First-principles data

Calculations on rock salt BaTe (-0.75% uniaxial strain along [110]) with DFT-PBEsol yield an average volume per atom of 41.8 A^3/atom. Experiment gives unstrained BaTe (Fm-3m) a volume of 42.62 Å³/atom (diffraction).
Calculations on D022 TaAl3 (I4/mmm) with PBE+rVV10L yield an average volume per atom of 15.9 A^3/atom. In experiments on TaAl3 (I4/mmm), the volume is 15.75 Å³/atom (293 K, diffraction).
Calculations on NaTl-type NaIn with optB88-vdW yield an average volume per atom of 25.9 A^3/atom. In the lab, it shows a volume of 24.63 Å³/atom (diffraction).
Calculations on NiCuSn2 (P-3m1) with revPBE yield an average volume per atom of 18.9 A^3/atom.
Calculations on AlB2N3 (I-4m2) (-0.5% biaxial strain in the (100) plane) with DFT (LDA) yield an average volume per atom of 7.1 A^3/atom.
Calculations on TiMoN (I4<sub>1</sub>md) with PET-OMat-S (machine-learned potential) yield an average volume per atom of 12.4 A^3/atom.
Calculations on half-Heusler LiAlSi with rVV10 yield an average volume per atom of 17.7 A^3/atom. Experiment gives it a volume of 17.38 Å³/atom (diffraction).
With DFT (r2SCAN), we obtain for B2 NiAl (Pm-3m) an average volume per atom of 11.7 A^3/atom. In experiments on it, the volume is 11.96 Å³/atom (diffraction).
With DFT (r2SCAN), we obtain for NaTaAs2 (R-3m) an average volume per atom of 21.0 A^3/atom.
Calculations on InB<sub>3</sub>N<sub>4</sub> (P-43m) (+0.75% biaxial strain in the (001) plane) with GFN1-xTB (tight binding) yield an average volume per atom of 8.3 A^3/atom.
With DFT-PBEsol, we obtain for AlBN<sub>2</sub> (R3m) an average volume per atom of 8.2 A^3/atom.
With DFT (LDA), we obtain for PbFCl-type CaFCl (at 4 GPa) an average volume per atom of 15.3 A^3/atom. In experiments on CaFCl (P4/nmm) at ambient pressure, the volume is 17.23 Å³/atom (diffraction).
Calculations on wurtzite AlAs with PET-OMat-S (machine-learned potential) yield an average volume per atom of 23.6 A^3/atom. Experimentally, AlAs (F-43m) has a volume of 22.67 Å³/atom (diffraction).
With PET-OMAD-S (machine-learned potential), we obtain for TaC<sub>2</sub> (P6/mmm) an average volume per atom of 8.8 A^3/atom.
With optB88-vdW, we obtain for GeSiC<sub>2</sub> (R3m) (+1% biaxial strain in the (0001) plane) an average volume per atom of 12.2 A^3/atom.
Calculations on Al (I4<sub>1</sub>/amd) with PW91 yield an average volume per atom of 19.3 A^3/atom. Experimentally, Al (Fm-3m) has a volume of 16.60 Å³/atom (diffraction).
With GFN1-xTB (tight binding), we obtain for Pb<sub>4</sub>Te<sub>3</sub>Se (Pm-3m) an average volume per atom of 29.2 A^3/atom.
Calculations on HfOS (P2<sub>1</sub>3) with DFT (LDA) yield an average volume per atom of 14.6 A^3/atom.
Calculations on GeSi<sub>3</sub> (P3m1) (+1.6% biaxial strain in the (0001) plane) with GFN1-xTB (tight binding) yield an average volume per atom of 23.1 A^3/atom.
With r²SCAN+rVV10, we obtain for TiPdGe (F-43m) an average volume per atom of 17.2 A^3/atom. In experiments on TiPdGe (P-62m), the volume is 15.52 Å³/atom (293 K, diffraction).
Calculations on palladinite (PdO) with PET-OMAD-S (machine-learned potential) yield an average volume per atom of 12.3 A^3/atom. As measured, PdO (P42/mmc) has a volume of 12.23 Å³/atom (diffraction).
Calculations on LiGaGe (F-43m) with DFT-PBEsol yield an average volume per atom of 17.4 A^3/atom. As measured, LiGaGe (P63mc) has a volume of 17.07 Å³/atom (diffraction).
Calculations on Ga<sub>2</sub>AlN<sub>3</sub> (P3m1) with MACE-MPA-0 (machine-learned potential) yield an average volume per atom of 11.3 A^3/atom.
Calculations on Cu3Au-type Pt<sub>3</sub>Sn with DFT-PBE yield an average volume per atom of 16.7 A^3/atom. Experimentally, it has a volume of 16.00 Å³/atom (diffraction).